Calculated properties

Crystal; Symmetry; System; Method; Volume per atom [A^3/atom]; experimental value
orthorhombic lead(II) zirconate; #38; -; LAK; 15.1; volume = 14.36 Å³/atom (diffraction)
α-Ti; P63/mmc; +1% biaxial strain in the (0001) plane; r2SCAN meta-GGA; 17.5; unstrained Ti (P63/mmc): volume = 17.66 Å³/atom (diffraction)
trigonal InNO4; #154; -3% strain applied along the [11-20] axis; SevenNet-0 (machine-learned potential); 11.0; -
CuAu-ordered InGaSb2; -; -; PET-OMAD-S (machine-learned potential); 31.5; -
monoclinic CrVTe4; #10; -; vdW-DF-cx; 25.6; -
La3Au; P63/mmc; -; PET-OMat-S (machine-learned potential); 30.4; -
HfTi3O8; C2/m; +2% biaxial strain in the (100) plane; PET-MAD-S 1.6 (machine-learned potential); 11.1; -
tetragonal Ba3RhTaO7; #107; -; optB88-vdW; 15.2; -
trigonal Ga2AlPAs2; #156; -2.4% strain applied along the [0001] axis; MACE-MPA-0 (machine-learned potential); 22.3; -
monoclinic Mg2LaNbO6; #12; -; MACE-MPA-0 (machine-learned potential); 13.9; -
tetragonal strontium iron niobate; #123; +1.5% biaxial strain parallel to (110); r2SCAN meta-GGA; 12.9; -
orthorhombic FeZrN2Cl; #22; -; SevenNet-l3i5 (machine-learned potential); 15.5; -
orthorhombic AuGaPAs; #25; -; DFT (PBEsol); 21.5; -
Bi4P; I4/mmm; -; DFT (PBE); 28.5; -
orthorhombic SnHfSi2O8; #47; -; MACE-MPA-0 (machine-learned potential); 10.2; -
hexagonal MoSbI; #187; at 1.5 GPa; DFT-LDA; 22.3; -
simple cubic elemental bismuth; -; -; DFT-LDA; 32.8; Bi (R-3m): volume = 35.07 Å³/atom (78 K, diffraction)
rhombohedral MgZnO2; #166; -; DFT (PBEsol); 9.5; -
Ru2Co3Ni3; P-4m2; -; SevenNet-l3i5 (machine-learned potential); 11.4; -
GeSi5; Pmma; at 1.5 GPa; SevenNet-0 (machine-learned potential); 20.5; -
B2 TiRu; #221; at 7.5 GPa; DFT (PBEsol); 13.7; TiRu (Pm-3m) at ambient pressure: volume = 14.47 Å³/atom (diffraction)
hexagonal tantalum(IV) carbide; #189; -; DFT (PBE); 12.2; TaC (Fm-3m): volume = 11.04 Å³/atom (diffraction)
V2SeS; P-6m2; -; r2SCAN+D3(BJ)-ATM; 14.2; -
NaLaAlTaO6; F-43m; -; CHGNet 0.3.0 (machine-learned potential); 11.8; -